GeMoO2 [R-3m] by vdW-DF-cx -> calculated band gap 0.0 eV
InScS₃ [Cmc2₁] by HSE06 -> calculated band gap 2.7 eV
Co₂Fe [P3̄m1] by r2SCAN -> calculated band gap 0.0 eV
ordered CuAlSe₀.₅S₁.₅ [C2] by HSE06 -> calculated band gap 2.9 eV
ZnMg₂Se₂S [Cmc2₁], start: r²SCAN by GW (G0W0@r2SCAN) -> calculated band gap 4.3 eV
InCuGeSe₄ [I4̄] by HSE06 -> calculated band gap 1.7 eV [experimental value: InCuGeSe4 (tetragonal): band gap = 1.3 eV]
Y24Al7IrO48 [P1] by HSE06 -> calculated band gap 2.3 eV
NbBi₈Y₇Sr₁₆O₄₈ [P1] by r2SCANh -> calculated band gap 1.3 eV
Ag₂K₂GeSe₄ [Fddd] by HSE06 -> calculated band gap 2.0 eV [experimental value: Ag2K2GeSe4 (orthorhombic): band gap = 2.0 eV]
Lu₂Ba₃O₇ [I4/mmm] by r2SCAN -> calculated band gap 0.0 eV
double perovskite OsBa₂LiO₆ by r2SCAN -> calculated band gap 0.0 eV
antimony telluride [C2/m] by G0W0 with spin-orbit coupling -> calculated band gap 0.5 eV [experimental value: Sb2Te3 (R-3m): band gap = 0.28 eV]